DFT results

When Fe2GaMn in Fm-3m is calculated with PET-OMATPES (a learned potential that was trained on r2SCAN), at its own relaxed structure and not DFT's (remark: in space group I4/mmm), the V/N is 12.9 Å^3/atom.

When wurtzite CdS in P6_3mc is calculated with HSEsol, the V/N is 24.6 Å^3/atom. In experiments on it, the volume is 25.12 Å³/atom (diffraction).

When baghdadite (Ca3O9Si2Zr) is calculated with DFT-PBE, the V/N is 13.4 Å^3/atom. In the lab, it shows a volume of 13.05 Å³/atom (diffraction).

When calcite-type CCoO3 is calculated with DFT-HSE06, the V/N is 9.4 Å^3/atom. When it is measured, the volume is 9.39 Å³/atom (diffraction).

When D022 Pd3Ta in I4/mmm is calculated with MACE-MPA-0 (a learned potential that was trained on PBE), at its own relaxed structure and not DFT's, the V/N is 15.5 Å^3/atom. Experimentally, it has a volume of 15.01 Å³/atom (diffraction).

When Cu2Y in Imma is calculated with r2SCAN+D3, the V/N is 17.2 Å^3/atom. In the lab, it shows a volume of 18.07 Å³/atom (diffraction).

When KTP-type AsO5RbTi is calculated with DFT-HSE06, the V/N is 15.0 Å^3/atom. In experiments on it, the volume is 14.89 Å³/atom (295 K, diffraction).

We ran DFT (LDA) on pyrite-type OsS2 in Pa-3 and found that its V/N is 14.4 Å^3/atom. In the lab, it shows a volume of 14.79 Å³/atom (diffraction).

We ran r2SCANh on BaO6SrTi2 in Fm-3m and found that its V/N is 12.2 Å^3/atom.

When NaAsSe2 in Pbca is calculated with LAK, the V/N is 27.5 Å^3/atom. In the lab, it shows a volume of 26.13 Å³/atom (diffraction).

When rock-salt TmAs in Fm-3m is calculated with PBE+D3, the V/N is 22.8 Å^3/atom. Measurements on it find a volume of 23.28 Å³/atom (diffraction).

We ran LAK on yttrium aluminum garnet (Al5O12Y3) and found that its V/N is 11.0 Å^3/atom. Measurements on it find a volume of 10.82 Å³/atom (296 K, diffraction).

When Ca3Al2Si3O12 in Ia-3d is calculated with revPBE, the V/N is 10.9 Å^3/atom. In the lab, it shows a volume of 10.40 Å³/atom (diffraction).

When h-InO3Tb is calculated with BLYP, the V/N is 15.0 Å^3/atom. Experimentally, it has a volume of 14.14 Å³/atom (273 K, diffraction).

We ran vdW-DF-cx on beta-GeS2 and found that its V/N is 25.7 Å^3/atom. In the lab, it shows a volume of 25.78 Å³/atom (diffraction).

When rock-salt AgCl is calculated with MACE-MPA-0 (a learned potential that was trained on PBE), at its own relaxed structure and not DFT's, the V/N is 22.3 Å^3/atom. Measurements on it find a volume of 21.33 Å³/atom (diffraction).

We ran DFT-PBEsol on pyrite-type As2Pt and found that its V/N is 17.8 Å^3/atom. Experimentally, it has a volume of 17.70 Å³/atom (diffraction).

We ran HSEsol on B3KO9Zn4 in P2/c and found that its V/N is 12.6 Å^3/atom. Measurements on it find a volume of 12.70 Å³/atom (diffraction).

When FeO4Sb2 in P4_2/mbc is calculated with RPBE, the V/N is 17.1 Å^3/atom. Measurements on FeO4Sb2 (P42/mbc) find a volume of 15.58 Å³/atom (diffraction).

We ran BLYP on BH4K in P4_2/nmc and found that its V/N is 13.1 Å^3/atom. As measured, it has a volume of 12.01 Å³/atom (diffraction).

When luberoite (Pt5Se4) is calculated with rVV10, the V/N is 20.0 Å^3/atom. As measured, Pt5Se4 (P21/c) has a volume of 18.35 Å³/atom (diffraction).

When AlGeNd in I4_1md is calculated with rev-vdW-DF2, the V/N is 22.1 Å^3/atom.

We ran vdW-DF-cx on wurtzite BeO in P63mc and found that its V/N is 7.0 Å^3/atom. In the lab, BeO (P63mc) shows a volume of 6.90 Å³/atom (diffraction).

When CoSb3 in Im-3 is calculated with RPBE, the V/N is 24.2 Å^3/atom. Experiment gives it a volume of 23.69 Å³/atom (diffraction).